First-principles data

* tantalum arsenide (TaAs) (space group I41md), Ti_Ta center, 1 in 18: DFT-r2SCAN (remark: doubtful) ΔE_sub -0.73 eV
* La2AuGe, (110)-oriented film, about 10 Å thick (on the ordered crystal's own axes), with Ce for the outermost La: DFT-r2SCAN theoretical E_gap 0.00 eV
* SrScSb (space group I4/mmm), neutral Sb-on-Sc antisite, 30-atom cell: HSE12s density of states N(E) averaged over approximately E_F ± 0.4 eV 0.564 states/eV per atom
* Ga5P4Sb (space group Cm), (010)-oriented surface, 3.9 Å film: DFT-HSE06 IP 5.83 eV
* CaMg6In4 (space group P-6m2), Zn substituting for In (6-fold site), 1 in 12: DFT-HSE06 density of states N(E) averaged over approximately E_F ± 0.4 eV 0.296 states/eV per atom
* GdFe2 (space group Fd-3m): DFT-PBEsol density of states N(E) averaged over approximately E_F ± 0.4 eV 1.156 states/eV per atom, spin polarization around the Fermi energy -27.94 %, max. atomic spin moment m_s 6.742 μB
* W2B3 (space group Imm2): DFT-r2SCAN density of states N(E) averaged over approximately E_F ± 0.4 eV 0.256 states/eV per atom
* MgLaPtGe2 (space group I-4m2), Au_Pt center, 1 in 5: r2SCAN+rVV10 ΔE_sub 0.80 eV
* Ir2RhAl3 (space group P4/mmm), neutral V_Ir center, 24-atom cell, from the pure elements: DFT-PBEsol formation energy 1.84 eV
* LaRhAsF (space group P4/nmm): OFR2 density of states N(E) averaged over approximately E_F ± 0.2 eV 0.468 states/eV per atom
* LaNiAs2 (space group P4/nmm), (100)-oriented surface, 5.9 Å film: mBEEF workfunction 3.82 eV
* AgIn (space group P6/mmm), (10-10)-oriented surface, 18.1 Å film: DFT-PBEsol density of states N(E) averaged over approximately E_F ± 0.2 eV 0.408 states/eV per atom
* MgCdZn2O4 (space group Amm2), Mn_Zn center, 1 in 8: DFT-r2SCAN theoretical maximum bandgap in the neighbourhood of the Fermi energy 0.541 eV, theoretical electronic gap between occupied and empty levels 0.304 eV
* Sr2PtH4 (space group I4/mmm), Co_Pt center, 1 in 5: DFT-PBEsol (remark: doubtful: differences from other cells or methods may come from unequal k-meshes, smearings or other settings) max. atomic spin moment m_s 0.951 μB
* Sr3Cu2AgZn3 (space group P-62c): DFT-PBEsol atomic volume 22.2 Å3/atom
* Mg7Ga4 (space group P-6m2), neutral Mg interstitial, 33-atom cell, Mg-rich: r2SCAN+SOC (remark: doubtful: it includes the strain energy of another functional's geometry) formation energy 0.64 eV
* Rh2NiSn (space group Fm-3m), (110) surface, 4.3 Å film: optPBE-vdW magnetic moment 0.42 Bohr magnetons per atom
* Zn2SnSiP4 (space group I-4), Ge_Si center, 1 in 5: DFT-PBEsol ΔE_sub 0.43 eV
* iridium trifluoride (IrF3) (space group R-3c): DFT-HSE06 atomic volume 12.4 Å3/atom [lab value: volume 12.13 Å³/atom (diffraction)]
* W3MoS5Te3 (space group P3m1), Sb substituting for Te (site 1 of 3), 1 in 9: optB88-vdW (remark: doubtful: it includes the strain energy of another functional's geometry) ΔE_sub 0.84 eV
* Ba2ZnAsSb (space group P21/m), (010)-oriented surface, 11.5 Å film: DFT-PBEsol IP 3.63 eV
* CdHg3Te4 (space group I-42m): PET-MAD-S 1.6 (machine-learned potential) bulk modulus K 38 GPa
* CaFe6Ge6 (space group P6/mmm), Ru_Fe center, 1 in 18: DFT-r2SCAN (remark: doubtful: the run may have ended in a false, metastable or unconverged electronic or spin state) density of states N(E) averaged over approximately E_F ± 0.4 eV 0.587 states/eV per atom, spin polarization around the Fermi energy -1.99 %, net spin magnetisation per cell 1.835 μB, max. atomic spin moment m_s 2.428 μB
* Ge4SSe2Te (space group Pm): DFT-HSE06 theoretical E_gap 1.27 eV